First-principles data

[rVV10] CS2 (P4_2/mnm), at 0.5 GPa: electron band mass = 0.96 m0
[Stillinger-Weber (force field)] Cd5HgS3Te3 (Cm), +1.6% biaxial strain in the (001) plane, other dimensions held: E_strained − E_unstrained = 5.102 meV per atom, average in-plane stress (tensile positive) = 1.720 GPa
[HSEsol] rock-salt RbF (Fm-3m), +1% uniaxial strain along [110]: calculated VBM–CBM gap = 7.57 eV [experiment: unstrained RbF (NaCl structure, Fm-3m): band gap = 10.3 eV]
[HSE] Ag2AlGaS4 (I-42m): enthalpy of formation = -0.73 eV atom⁻¹
[LDA] Sc3InGaN5 (Imm2): calculated VBM–CBM gap = 0.86 eV
[GGA-PBEsol] La2MoO6 (I-42m), at 3 GPa: strong optical absorption onset E_onset at 10 μm⁻¹ = 4.085 eV, reflectivity R(λ = 589 nm) = 15.59 %, index of refraction n for 589 nm light = 2.305, k at 589 nm = 0.000, index of refraction n for 193 nm light = 2.131, k at 193 nm = 1.398
[r²SCAN] CrPd9Ag2 (P4/mmm), spins alternating (001) planes: atomic volume = 15.3 Å³/atom
[GGA-PBEsol] ZrRuSi (Pnma), +1.2% uniaxial strain along [001]: atomic volume = 15.8 Å³/atom [experiment: unstrained ZrRuSi (P-62m): volume = 15.78 Å³/atom (diffraction)]
[r²SCAN] Sr2CoVO6 (Fm-3m): atomic volume = 10.9 Å³/atom
[SOGGA11] YScTi4Co2 (Pm), at 2.5 GPa (remark: doubtful: the average over energy may be far from the value at the Fermi level itself, and can even change the other way): average DOS within approximately ±0.2 eV of the Fermi level = 1.278 states/eV per atom
[OFR2] HfZr2S3Te3 (Cm): average DOS within approximately ±0.2 eV of the Fermi level = 0.166 states/eV per atom
[MACE-MPA-0 (machine-learned potential)] CdHgMn2S4 (I-42m): elastic stiffness c44 = 19.32 GPa, Voigt-Reuss-Hill Poisson ratio ν_VRH = 0.379, polycrystalline longitudinal elastic wave velocity vl = 3.802 km s⁻¹, vt (polycrystal) = 1.679 km s⁻¹, Debye temperature from elastic constants = 195.4 K
[MS0] AgSn2Sb (Imma): calculated VBM–CBM gap = 0.00 eV
[r²SCAN] Y3ScGa4O12 (Pm), on the lattice of Y3ScAl4O12: calculated Eg^dir = 5.632 eV
[LDA] RbLaV2O6 (Fm-3m): average DOS within approximately ±0.2 eV of the Fermi level = 0.330 states/eV per atom
[HSE] MgCd5Se6 (P-62m): density ρ = 5.387 g/cc, mean nearest-neighbour (NN) spacing = 2.632 Å, unit-cell parameter a = 7.938 Å, lattice constant c = 5.988 Å, average Cd-site bond length (5 nearest neighbors) = 2.792 Å
[r²SCAN] Nb8Sn3AuC4 (Imm2): unit-cell parameter a = 3.223 Å, b = 27.94 Å, lattice constant c = 5.568 Å, density ρ = 8.907 g/cc, mean nearest-neighbour (NN) spacing = 2.379 Å, shortest C–neighbor distance in the first coordination shell = 2.171 Å
[GGA-PBEsol] Al5Ga3N8 (C222), +0.75% uniaxial strain along [100] (remark: doubtful): reciprocal of the direction-averaged inverse hole effective mass = 0.793 m0
[PET-MAD-S 1.6+D3(BJ) (machine-learned potential)] C9H11NO3 (P1), at 1 GPa: lowest optical phonon frequency at Γ (imaginary shown as negative) = 95.30 1/cm
[PET-OMat-S (machine-learned potential)] Sc4Ag2MgAl (R-3m), +2.25% uniaxial strain along [11-20]: atomic volume = 21.1 Å³/atom
[GGA-PBEsol] WIrNi2 (I4/mmm) (remark: doubtful: the average over energy may be far from the value at the Fermi level itself, and can even change the other way): average DOS within approximately ±0.2 eV of the Fermi level = 0.802 states/eV per atom
[r²SCAN] Zr2PdAu3Al2 (P3m1): density ρ = 10.70 g/cc, mean nearest-neighbour (NN) spacing = 2.691 Å, unit-cell parameter a = 4.405 Å, lattice constant c = 8.620 Å, average Au-site bond length (11 nearest neighbors) = 2.852 Å
[HSE] BaCaMg4Bi4 (Cmme): calculated VBM–CBM gap = 0.45 eV
[r²SCAN] Mo2WPt6Cu3 (Cmmm), +2% biaxial strain in the (001) plane, other dimensions held: mean nearest-neighbour (NN) spacing = 2.720 Å, shortest W–neighbor distance in the first coordination shell = 2.753 Å, d_max from W to its first coordination shell = 2.829 Å